First-principles data

## CdZnO2 (space group P3m1)
vdW-DF2 results
remark: doubtful
arithmetic mean of the Voigt and Reuss shear moduli: 28.61 GPa
E<sub>Hill</sub>: 78.42 GPa
elastic stiffness coefficient c<sub>11</sub>: 135.2 GPa
elastic stiffness coefficient c<sub>12</sub>: 78.22 GPa
elastic stiffness coefficient c<sub>13</sub>: 78.31 GPa
elastic stiffness coefficient c<sub>33</sub>: 173.1 GPa

## CrFe2Al (space group Fm-3m)
PBEsol results
electronic density of states near the Fermi level (within about 0.2 eV): 1.031 states/eV per atom
mean Fermi speed: 1.254 10⁵ m/s
spin polarization around the Fermi energy: 81.95 %
largest single-site spin moment (m<sub>max</sub>): 0.897 μ_B

## CuAuSn8 (space group C222)
LAK results
atomic volume: 27.0 Å³ per atom

## monoclinic HfGe<sub>2</sub>SiO<sub>8</sub> (space group Pm, #6)
PBE0@PBE results
calculated smallest valence-to-conduction band gap at the same k-point: 4.462 eV

## tetragonal yttrium niobate (space group P4/nbm, #125)
PBEsol results
atomic volume: 11.9 Å³ per atom
experiment: YNbO4 (C2/c): volume = 12.36 Å³/atom (diffraction)

## ZrTi2NbSi8 (space group Pm), +2% uniaxial strain along [100]
PBE results
electronic density of states near the Fermi level (within about 0.4 eV): 0.372 states/eV per atom
energy relative to the unstrained structure: 3.521 meV/atom
uniaxial normal stress (compression negative): 3.701 GPa

## trigonal ordered Ge<sub>0.25</sub>Si<sub>0.75</sub> (space group P3m1, #156)
PBEsol results
calculated bandgap energy: 0.33 eV

## orthorhombic lanthanum niobate (space group Cmmm, #65)
mBJ results
average electron effective mass: 1.11 m_0